Simulation summary

At the PET-OMat-S (machine-learned potential) level, MgAl$_2$O$_4$ (R3m, no. 160) (-3.6% axial strain in the [11$\bar{2}$0] direction) shows a volume of 9.6 A^3/atom. Experimentally, unstrained MgAl2O4 (Fd-3m) has a volume of 9.87 Å³/atom (diffraction). According to PBEsol, Hf6MnAsP (P-6) (spins alternating (0001) planes) has a mass density of 12.76 g/cm3 and an average nearest-neighbor distance of 2.656 angstrom. According to RPA@r2SCAN, PbGeTeO6 (P312) has a formation energy per atom of -1.48 eV/atom. According to MACE-MPA-0 (machine-learned potential), MgHg$_2$ZnTe$_4$ (I$\bar{4}$, no. 82) (fixed CdHg$_2$ZnTe$_4$ cell) has a bulk modulus K of 35 GPa. At the PET-OMAD-S+D3(BJ) (machine-learned potential) level, C$_{29}$H$_{23}$OP (Cc, no. 9) (pressurized to 2 GPa) (remark: without LO-TO splitting) shows a highest Γ-point phonon frequency of 3170 cm^-1. At the SCAN level, PtPdSi$_2$ (P2$_1$/m, no. 11) (-2% biaxial strain parallel to (100)) shows a density of states within about 0.2 eV of the Fermi energy of 0.240 states/eV per atom. At the LDA level, C$_8$H$_6$Br$_4$ (P$\bar{1}$, no. 2) (pressurized to 4 GPa) shows a volume of 11.3 A^3/atom. In experiments on C8H6Br4 (P-1) at ambient pressure, the volume is 14.70 Å³/atom (100 K, diffraction). According to PBEsol, NiAs-type MgTe (P6$_3$/mmc, no. 194) (+0.5% axial strain in the [1$\bar{1}$00] direction) has an electron band mass of 0.28 m0. At the MACE-MPA-0 (machine-learned potential) level, SnGeS$_4$ (P$\bar{4}$2c, no. 112) shows a formation energy per atom of -0.31 eV/atom. According to r²SCAN, CoPd$_3$ (P6$_3$/mmc, no. 194) has a density of states within about 0.2 eV of the Fermi energy of 1.055 states/eV per atom, a spin polarization ratio near the Fermi energy of -73.89 % and a largest single-site spin moment (m$_{max}$) of 2.339 μB. As measured, CoPd3 (alloy, Fm-3m) has an ordered moment of 2 μB (for Co, neutron diffuse scattering). According to CHGNet 0.3.0 (machine-learned potential), Pb$_2$La$_2$ZnW$_2$O$_{12}$ (R$\bar{3}$, no. 148) has a single-crystal elastic constant C44 of 29.53 GPa, a Poisson's ratio (Hill) of 0.336, a polycrystalline longitudinal elastic wave velocity v$_l$ of 3.535 km s⁻¹, a polycrystalline shear wave velocity of 1.757 km s⁻¹ and a Debye temperature Θ$_D$ from the average sound velocity of 245.0 K. At the PBEsol level, Mn$_6$GaGe (P4/mmm, no. 123) (-2% biaxial strain parallel to (100)) shows a volume of 11.8 A^3/atom. At the r²SCAN level, Ta$_4$W$_3$Ru (C2/m, no. 12) shows a formation energy per atom of -0.23 eV/atom. At the PBEsol level, NaLi$_2$MoO$_4$ (P$\bar{4}$2c, no. 112) shows a net magnetic moment μ of 0.12 Bohr magnetons per atom. According to GFN1-xTB (tight binding), Ag$_6$Cu (R$\bar{3}$, no. 148) has a single-crystal elastic constant C44 of 15.88 GPa, a Poisson's ratio (Hill) of 0.421, a polycrystalline longitudinal elastic wave velocity v$_l$ of 3.795 km s⁻¹, a polycrystalline shear wave velocity of 1.405 km s⁻¹ and a Debye temperature Θ$_D$ from the average sound velocity of 180.2 K. At the PBEsol level, Zr$_6$N (P$\bar{3}$1m, no. 162) (+0.5% axial strain in the [11$\bar{2}$0] direction) shows a density of states within about 0.2 eV of the Fermi energy of 0.901 states/eV per atom, a strain energy of 0.198 meV per atom and a uniaxial stress σ (positive in tension) of 0.714 GPa. According to r²SCAN, Ca$_4$Al$_2$Ge$_2$AsP (Pm, no. 6) has a mass density of 3.191 g/cm3, an average nearest-neighbor distance of 2.661 angstrom, a lattice constant a of 6.606 angstrom, a cell length b of 4.252 angstrom, a unit-cell edge length c of 8.644 angstrom and a lattice angle β of the conventional cell of 93.94 °. At the r2SCAN50 level, In$_4$AlP$_3$Sb$_2$ (Imm2, no. 44) shows a calculated smallest valence-to-conduction band gap at the same k-point of 2.941 eV. According to MS-PBEl, PbSn$_4$CdSe$_6$ (P2/m, no. 10) has a volume of 27.1 A^3/atom. According to SevenNet-l3i5 (machine-learned potential), Er$_2$NO (R$\bar{3}$m, no. 166) (remark: not the ground state) has a single-crystal elastic constant C44 of 93.13 GPa, a Poisson's ratio (Hill) of 0.271, a polycrystalline longitudinal elastic wave velocity v$_l$ of 5.118 km s⁻¹, a polycrystalline shear wave velocity of 2.869 km s⁻¹ and a Debye temperature Θ$_D$ from the average sound velocity of 396.8 K. At the r²SCAN level, Ni$_3$Al (Cmmm, no. 65) (remark: doubtful) shows a ⟨v$_F$⟩ of 2.460 10⁵ m/s. According to PBEsol, HfSnO$_4$ (Pnc2, no. 30) has a volume of 12.0 A^3/atom. According to MACE-MPA-0 (machine-learned potential), Hg$_3$Zn$_5$S$_6$Te$_2$ (P3m1, no. 156) (+1% strain along [0001], no Poisson relaxation) has a strain energy of 0.747 meV per atom and a uniaxial stress σ (positive in tension) of 0.953 GPa. According to r2SCAN+SOC, YNi$_2$B$_2$ (Fddd, no. 70) has a density of states within about 0.2 eV of the Fermi energy of 0.503 states/eV per atom. According to BEEF-vdW, Ca2CoCuO4 (Immm) (Immm order with 100% unlike pairs) has a density of states within about 0.4 eV of the Fermi energy of 0.503 states/eV per atom, a spin polarization ratio near the Fermi energy of -76.91 % and a largest single-site spin moment (m$_{max}$) of 2.325 μB. According to AM05, Ca6Al2O (Fm-3m) (remark: doubtful: it includes the strain energy of another functional's geometry) has a formation energy per atom of -0.75 eV/atom. At the PBEsol level, Sc$_3$SnO$_2$ (P6$_3$/mmc, no. 194) shows a formation energy per atom of -2.23 eV/atom. At the LDA level, L12 Ni3Ge (Pm-3m) shows a volume of 10.6 A^3/atom. At the PBEsol level, Cu$_2$Al$_3$ (P$\bar{3}$m1, no. 164) (+1.6% axial strain in the [1$\bar{1}$00] direction) shows a density of states within about 0.2 eV of the Fermi energy of 0.271 states/eV per atom, a strain energy of 1.055 meV per atom and a uniaxial stress σ (positive in tension) of 1.698 GPa. At the PET-OMat-S+D3(BJ) (machine-learned potential) level, W$_2$Mo$_2$S$_5$Te$_3$ (P3m1, no. 156) shows a lowest zone-centre optic mode frequency (negative when imaginary) of 19.23 cm^-1. At the rVV10 level, Ni$_4$Pd$_3$In$_3$ (P2/m, no. 10) (fixed Ni$_4$Cu$_3$In$_3$ cell) shows a calculated energy gap of 0.00 eV. According to r²SCAN, In$_3$Al$_2$P$_3$As$_2$ (R3m, no. 160) (pressurized to 1 GPa) has a volume of 24.2 A^3/atom.